Simulation summary

crystal, symmetry, functional, volume [Å³ per atom], observed
monoclinic SnCdO3, P21/m, DFT-LDA, 14.6, -
orthorhombic ordered In2Si0.5Ge0.5STe2, Amm2, PET-OMAD-S (machine-learned potential), 25.3, -
tetragonal ordered Si0.5Ge0.25Sn0.25, P-4m2, r2SCAN+rVV10, 24.1, -
monoclinic LuH2O2Cl, P21/m, r²SCAN, 11.5, "volume = 11.46 Å³/atom (140 K, diffraction)"